First-principles data

K2ThBr6 in P-31m
functional: PET-OMat-S+D3(BJ) (machine-learned potential)
bulk modulus B: 9 GPa

BaSr2In in I4/mmm
functional: hybrid DFT (HSE06)
bulk modulus B: 16 GPa

Ga3As3Te4Se2 in P-1
functional: PET-OMAD-S (machine-learned potential)
bulk modulus B: 53 GPa

Y4O4IBr3 in Cm
functional: rVV10
bulk modulus B: 41 GPa

ScGaAlN3 in P3m1
functional: PET-OMat-S (machine-learned potential)
bulk modulus B: 213 GPa

TiNi5 in Cmmm
functional: MACE-MPA-0 (machine-learned potential)
bulk modulus B: 187 GPa

TiW3CN3 in Pmm2
functional: DFT (PBEsol)
bulk modulus B: 379 GPa

SrRhGe3 in I4mm
functional: DFT (PBEsol)
bulk modulus B: 91 GPa

CaLaZnIn in F-43m
functional: MACE-MPA-0 (machine-learned potential)
bulk modulus B: 43 GPa

Ge2Pb5C in Pmm2
functional: HISS
remark: doubtful: it relaxed to a cell whose proportions differ from the given one's by over 8%
bulk modulus B: 38 GPa

LaScO3 in P-6m2
functional: DFT (PBEsol)
bulk modulus B: 116 GPa

CrPdFe3Ni in R3m
functional: PET-OMat-S (machine-learned potential)
bulk modulus B: 138 GPa

MgY2S3 in P-3m1
functional: DFT (PBEsol)
bulk modulus B: 90 GPa

TaNbSi in Fmmm
functional: PET-OMAD-S (machine-learned potential)
bulk modulus B: 172 GPa

BaLi2AlS4 in I222
functional: PET-OMAD-S (machine-learned potential)
bulk modulus B: 42 GPa

Ra2Be4AsP3 in Amm2
functional: PET-MAD-S 1.6 (machine-learned potential)
bulk modulus B: 60 GPa

MgCdHgZnTe4 in Pm
functional: PET-MAD-S 1.6 (machine-learned potential)
bulk modulus B: 40 GPa

MoNi2Al in P4/mmm
functional: DFT (PBEsol)
bulk modulus B: 215 GPa

FeRuSi2 in P4/mmm
functional: DFT (PBEsol)
bulk modulus B: 263 GPa

CaMgCdSb2 in Cm
functional: DFT (PBEsol)
bulk modulus B: 44 GPa

ScPtCu in Cmcm
functional: PET-OMat-S (machine-learned potential)
bulk modulus B: 130 GPa

cristobalite-type BPO4 in I-4
functional: DFT (r2SCAN)
bulk modulus B: 64 GPa
lab value: bulk modulus = 56 GPa (powder, high-pressure X-ray diffraction)

Sr4SeTeS2 in Cmmm
functional: PET-OMat-S (machine-learned potential)
bulk modulus B: 40 GPa

InGa5Sb4As2 in P1
functional: PET-OMat-S (machine-learned potential)
bulk modulus B: 46 GPa

ScZrSi2As2 in P4mm
functional: HISS
bulk modulus B: 111 GPa

Cu2SiO3 in Cmc2_1
functional: DFT (r2SCAN)
remark: doubtful
bulk modulus B: 62 GPa

Zr4In3 in P6/mmm
functional: MACE-MPA-0 (machine-learned potential)
bulk modulus B: 90 GPa

Rb2PtO2 in Immm
functional: SevenNet-l3i5 (machine-learned potential)
bulk modulus B: 45 GPa

TiW2Nb3C3 in R3
functional: MACE-MPA-0 (machine-learned potential)
bulk modulus B: 236 GPa

HgCd2S2Se in R3m
functional: DFT (LDA)
bulk modulus B: 61 GPa

Nb4InSiC2 in P-6m2
functional: DFT (PBEsol)
bulk modulus B: 192 GPa

MgY2Te4 in R-3m
functional: PET-MAD-S 1.6+D3(BJ) (machine-learned potential)
bulk modulus B: 29 GPa